Calculated properties

1. GaAlO<sub>3</sub> [Pna2<sub>1</sub>, #33], (010)-oriented surface: r²SCAN+rVV10 IP 7.42 eV
2. Pt<sub>3</sub>Se<sub>4</sub> [R-3m, #166]: r²SCAN+D4 volume per atom 20.1 Å3/atom
3. Ag2CdSiS4 [I-42m]: HSEsol theoretical minimum direct band gap 2.20 eV, mass density 4.65 g/cm^3, formation energy with respect to competing phases 14 meV/atom; vs measured: Ag2CdSiS4 (Pmn21): band gap 2.56 eV (powder, diffuse reflectance)
4. Ti<sub>3</sub>ZnN [Cmcm, #63]: r²SCAN volume per atom 13.5 Å3/atom
5. TlCuHfSe<sub>3</sub> [Cmcm, #63]: r²SCANh ΔH<sub>f</sub> -1.05 eV per atom
6. ZrGa<sub>3</sub> [Pm-3m, #221]: r²SCAN volume per atom 17.1 Å3/atom; vs measured: ZrGa3 (I4/mmm): volume 17.21 Å³/atom (diffraction)
7. siliceous ferrierite (SiO<sub>2</sub>) [Immm, #71], neutral oxygen-site vacancy: r²SCAN ΔM<sub>tot</sub> per vacancy 0.00 Bohr magnetons
8. Fe<sub>2</sub>Co<sub>13</sub> [P-1, #2]: r²SCAN bulk modulus B 205 GPa
9. Sr<sub>2</sub>Rh<sub>3</sub> [Cmce, #64], (010)-oriented surface: r²SCAN ΔE_H* (r2SCAN) -0.767 eV, r²SCAN adsorption energy of CO -3.13 eV, r2SCAN adsorption energy of H relative to that of CO 2.36 eV
10. ScGeSi [Cmcm], (130) surface: r²SCAN electron work function 4.14 eV
11. La<sub>4</sub>Sb<sub>2</sub>Te [I-42d, #122], (001)-oriented surface: r²SCAN (remark: on the second side of (001), next to La) final-state energy for H<sub>2</sub> dissociation onto adjacent sites (r2SCAN) -1.25 eV
12. Mn5Ge [P-3m1]: r²SCAN bulk modulus B 82 GPa
13. HoY3Fe4Ge8O28 [P1]: r²SCAN+U ΔH<sub>f</sub> -2.36 eV per atom
14. ordered AgZn<sub>2</sub>In<sub>0.125</sub>Ga<sub>0.875</sub>S<sub>4</sub> [I-42m, #121]: r²SCANh ΔH<sub>f</sub> -0.83 eV per atom
15. Ti<sub>2</sub>ZnN [R-3m, #166]: r²SCAN Wulff-averaged surface energy 1.75 J m-2, proportion of the equilibrium particle surface occupied by the dominant facet type 76 %, flatness of the Wulff polyhedron 1, Wulff shape elongation 1.04, Wulff shape sphericity Ψ 0.87, formation energy E<sub>f</sub> of 5 nm NPs -0.942 eV per atom
16. ThAuAl<sub>2</sub> [Cmcm, #63]: r²SCAN volume per atom 20.8 Å3/atom